First-principles data

[HSE06 hybrid DFT] VCo3Al2 in P4/mmm, +2.4% uniaxial strain along [001], other dimensions held: magnetic moment per atom = 0.48 μB/atom
[r2SCAN meta-GGA] BaLaCoS4 in I4mm: DOS near EF (about ±0.2 eV) = 0.251 states/eV per atom
[r2SCAN meta-GGA] Sr₂Tl₃GaP₄ in #8: density ρ = 6.171 g cm⁻³, nearest-neighbor distance averaged over all atoms = 2.680 angstrom, lattice parameter a = 17.94 angstrom, unit-cell parameter b = 4.136 angstrom, c-axis lattice parameter = 7.189 angstrom, angle β between the conventional lattice vectors a and c = 97.87 degrees
[HSE06+D3] CdI2-type SiS₂ in #164: lattice parameter a = 3.257 angstrom, c-axis lattice parameter = 5.969 angstrom, density ρ = 2.792 g cm⁻³, nearest-neighbor distance averaged over all atoms = 2.288 angstrom, minimum first-shell distance around S = 2.288 angstrom, maximum first-shell S–neighbour separation r_max = 2.288 angstrom; vs observed: SiS2 (orthorhombic, Ibam): density 2.02 g/cm³
[r2SCAN meta-GGA] Mg3Y6Cu2Ni in Cmmm, +0.5% biaxial strain in the (010) plane: maximum first-shell Ni–neighbour separation r_max = 2.962 angstrom, perpendicular strain ε⊥ along the (010) normal = -0.462 %
[SCAN] CsYS₂ in #166: theoretical energy band gap = 2.53 eV
[MACE-MPA-0 (machine-learned potential)] Tl₃VO₄ in #44, +0.75% uniaxial strain along [100]: strain energy Es = 0.149 meV per atom, uniaxial stress (+ tensile, − compressive) = 0.287 GPa
[DD-r2SCANH] OsSbS in #14, on the lattice of FeSbS: theoretical direct band gap = 2.114 eV; vs observed: unstrained OsSbS (P21/c): band gap 1.2 eV (powder, 300 K, handbook value)
[PET-OMat-S+D3(BJ) (machine-learned potential)] GaAlSb2 in C2/m: Voigt–Reuss–Hill shear modulus = 25.33 GPa, polycrystalline Young's modulus (Hill) = 64.72 GPa, Voigt-Reuss-Hill Poisson ratio ν_VRH = 0.277, empirical-model Hv = 3.825 GPa, speed of sound (longitudinal, polycrystalline) = 4.133 km/s, aggregate shear-wave velocity VS = 2.294 km/s; vs observed: Al0.5Ga0.5Sb (alloy, F-43m): Knoop hardness 335 kgf/mm² (polycrystal)
[DSH] Bi₂Te₂O₇ in #12, -1% uniaxial strain along [100]: theoretical direct band gap = 4.964 eV
[MACE-MPA-0 (machine-learned potential)] rock salt CdS in #225, -1% biaxial strain in the (110) plane (remark: without LO-TO splitting): highest Γ-point phonon frequency = 144 cm⁻¹; vs observed: CdS (F-43m): highest zone-centre phonon 246 cm⁻¹ (film, 4.1 nm, 100 K, in situ resonant Raman)
[DFT (PBEsol)] ordered In₀.₅Ga₀.₅P₀.₅Sb₀.₅ in #11, on the lattice of InAlPSb: theoretical energy band gap = 0.00 eV